## Cu2Se4SiSr in I222, no. 23
HSE06 results
calculated VBM–CBM gap: 1.3 eV

## BiO4Sb in P-1, no. 2
HSE06 results
calculated VBM–CBM gap: 3.4 eV

## Ba3Lu4O9 in R3
HSE06 results
calculated VBM–CBM gap: 5.1 eV
measured: band gap 5.64 eV (powder, diffuse reflectance)

## orthorhombic perovskite CaHfS3
HSE06 results
calculated VBM–CBM gap: 2.3 eV

## Ag3LiO2 in Ibam, no. 72
evGW0 results
calculated VBM–CBM gap: 1.9 eV

## CsH4N2O2P in P43212, no. 96
HSE06 results
calculated VBM–CBM gap: 6.4 eV

## Br6CdRb4 in R-3c, no. 167
HSE06 results
calculated VBM–CBM gap: 4.5 eV

## AgCuGa2O4 in P-6m2, no. 187
HSE06 results
calculated VBM–CBM gap: 1.6 eV

## O3SrZn2 in Cmc21, no. 36
PBE0 results
calculated VBM–CBM gap: 4.0 eV

## AlAsSeZn in Pmm2, no. 25
HSE06 results
calculated VBM–CBM gap: 1.9 eV

## CdLu2O4 in Pnma, no. 62
r2SCAN results
calculated VBM–CBM gap: 2.2 eV

## Ag7STe3 in Cm, no. 8
r²SCAN+rVV10 results
calculated VBM–CBM gap: 0.0 eV